{"formula": "ordered Hf₀.₂₅Ti₀.₇₅O₂", "sg": "C2/m", "xc": "PBEsol", "mean separation ⟨d⟩ between titanium and its 6 closest neighbors [Å]": 1.964}
{"formula": "ZnSr₂P₂", "sg": "C2/c", "case": "S_{P} defect, 1-in-12 replacement", "xc": "PBE", "cell parameter a [Å]": 8.990, "unit-cell edge length b [Å]": 12.55, "cell length c [Å]": 6.269, "average distance from the dopant site to its 2 nearest neighbors [Å]": 2.743, "relative change in mean atomic volume [%]": -0.069}
{"formula": "SnSi₂(100) surface", "sg": "I4/mmm", "case": "d_slab = 8.3 Å", "xc": "PBEsol", "E_vac − E_F [eV]": 4.5}
{"formula": "BaSrAl8", "sg": "C2/m", "xc": "PBE", "cell parameter a [Å]": 6.342, "unit-cell edge length b [Å]": 11.36, "cell length c [Å]": 6.384}
{"formula": "Al₆C₃SeS₂", "case": "(101̄0)-cut slab, t_film ≈ 10 Å, surface ∥ parent {11-20}_hex", "xc": "SCAN", "electron affinity χ [eV]": 3.1}
{"formula": "FeLaSi", "sg": "P4/nmm", "xc": "PBE", "remark": "doubtful", "DOS near E_F (about ±0.4 eV) [states/eV per atom]": 0.821}
{"formula": "ScGaO₃", "sg": "C2/m", "xc": "LDA", "calculated direct band gap [eV]": 3.209}
{"formula": "ordered AlAs₀.₅P₀.₅(112̄0) surface", "sg": "P3m1", "case": "d_slab = 11.9 Å", "xc": "PBEsol", "E_vac − E_VBM [eV]": 5.5}
{"formula": "yttrium orthotantalate(100) surface", "sg": "P2₁", "case": "d_slab = 15.3 Å", "xc": "MACE-MPA-0 (machine-learned potential)", "surface energy γ [J/m^2]": 0.9}
{"formula": "ordered GeTe₀.₇₅Se₀.₂₅", "case": "freestanding sheet", "xc": "HSE06", "E_vac − E_VBM [eV]": 4.6}
{"formula": "1T-TiSe2", "sg": "P-3m1", "xc": "PBE", "DOS near E_F (about ±0.2 eV) [states/eV per atom]": 0.311, "mean carrier speed at the Fermi energy [10⁵ m/s]": 4.195}
{"formula": "monoclinic NaOH", "sg": "P21/m", "case": "(010) surface, 5.1 Å film", "xc": "SevenNet-0 (machine-learned potential)", "remark": "doubtful", "surface energy γ [J/m^2]": 0.5}
{"formula": "PbHgS2", "sg": "R3m", "case": "As substituting for S (3-fold site), 12.5% As", "xc": "rev-vdW-DF2", "calculated maximum gap around the Fermi energy [eV]": 0.333, "calculated occupied-unoccupied gap [eV]": 0.000}
{"formula": "zirconium oxide", "case": "(001)-cut slab, roughly 14 angstroms thick", "xc": "LDA", "E_vac − E_VBM [eV]": 6.3}
{"formula": "rocksalt tin monocarbide", "case": "Li_{Sn} defect, 1-in-16 replacement", "xc": "PBE", "cell parameter a [Å]": 4.772, "average distance from the dopant site to its 6 nearest neighbors [Å]": 2.510, "relative change in mean atomic volume [%]": -1.102}
{"formula": "stannic oxide(0001) surface", "sg": "P3₁21", "case": "d_slab = 8.3 Å", "xc": "PBE+D3(BJ)", "electron affinity χ [eV]": 5.4, "experiment": "SnO2 (P42/mnm): electron affinity 4.9 eV"}
{"formula": "PdCo₂(112̄0) surface", "sg": "P3̄m1", "case": "d_slab = 6.6 Å", "xc": "PBE", "mean NN distance [Å]": 2.421, "height difference between the highest and lowest nuclei in the film [Å]": 5.514, "minimum nearest-neighbour distance [Å]": 2.330}
{"formula": "MnSbS₂Br(010) surface", "sg": "C2/m", "case": "d_slab = 7.6 Å", "xc": "PBEsol", "E_vac − E_VBM [eV]": 5.2}
{"formula": "B1 silver(I) chloride(001) surface", "case": "d_slab = 16.9 Å", "xc": "PBE+D3", "calculated direct band gap [eV]": 2.204, "experiment": "bulk AgCl (Fm-3m): smallest direct gap 5.15 eV"}
{"formula": "karrooite (magnesium dititanate)", "sg": "Cmcm", "case": "(001) facet, d_slab = 15.2 Å", "xc": "PBE", "E_vac − E_VBM [eV]": 6.1}
{"formula": "B2 FeCo(110) surface", "case": "d_slab = 6.0 Å", "xc": "PBE", "remark": "doubtful: it includes the strain energy of another functional's geometry", "surface energy γ [J/m^2]": 2.6}
{"formula": "FeMn", "case": "(101)-cut slab, approximately 8 Å thick, {111} in cubic notation, with palladium replacing the outermost manganese", "xc": "PBE", "remark": "doubtful: the cells may be in different spin or electronic states, so their differences needn't come from the stated change", "magnetization M [Bohr magnetons per atom]": 0.7}
{"formula": "cobalt metal", "case": "(001)-cut slab, roughly 14 angstroms thick", "xc": "LDA (VWN)", "magnetization M [Bohr magnetons per atom]": 1.6}
{"formula": "In₆CuAg", "sg": "C2/m", "xc": "PBEsol", "minimum nearest-neighbour distance [Å]": 2.627}
{"formula": "ordered GeS₀.₅Se₀.₅", "sg": "P2₁/m", "xc": "HSE06@PBE", "calculated direct band gap [eV]": 1.720, "experiment": "GeS0.5Se0.5 (alloy, Pnma): smallest direct gap 1.38 eV (polarised absorption and photoreflectance)"}
{"formula": "ordered ZnTe₀.₇₅S₀.₂₅", "sg": "P4̄3m", "xc": "PBEsol", "calculated VBM–CBM gap [eV]": 1.1}
{"formula": "Zn₆S₂Se₃Te", "sg": "P3m1", "case": "S_{Se}⁰ defect (site 1 of 3), supercell size: 36 atoms", "xc": "r2SCAN", "average nearest-neighbor outward relaxation at the defect site [Å]": -0.087, "greatest distance moved by any host atom [Å]": 0.104}
{"formula": "ordered Hf₀.₅Zr₀.₅SeTe", "sg": "P2/m", "case": "freestanding sheet, number of layers: 1", "xc": "rev-vdW-DF2", "remark": "doubtful: it includes the strain energy of another functional's geometry", "heat of formation [eV/atom]": -1.1}
{"formula": "ordered Cd₀.₅Hg₀.₅Se₀.₅Te₀.₅", "sg": "R3m", "case": "As_{Se} defect, 1-in-7 replacement", "xc": "PBE", "cell parameter a [Å]": 4.516, "cell length c [Å]": 22.47, "average distance from the dopant site to its 4 nearest neighbors [Å]": 2.615, "relative change in mean atomic volume [%]": -0.574}
{"formula": "Cd₆Te₅Se", "sg": "Cm", "xc": "PBEsol", "electron effective mass m* [m_0]": 0.06}
{"formula": "In₂NP(112̄0) surface", "sg": "R3m", "case": "d_slab = 5.7 Å", "xc": "PBEsol", "electron affinity χ [eV]": 4.6}
{"formula": "PtGeSb2Te5", "sg": "P3m1", "case": "neutral Ge vacancy, 36-atom cell", "xc": "rev-vdW-DF2", "average nearest-neighbor outward relaxation at the defect site [Å]": -0.039, "greatest distance moved by any host atom [Å]": 0.396}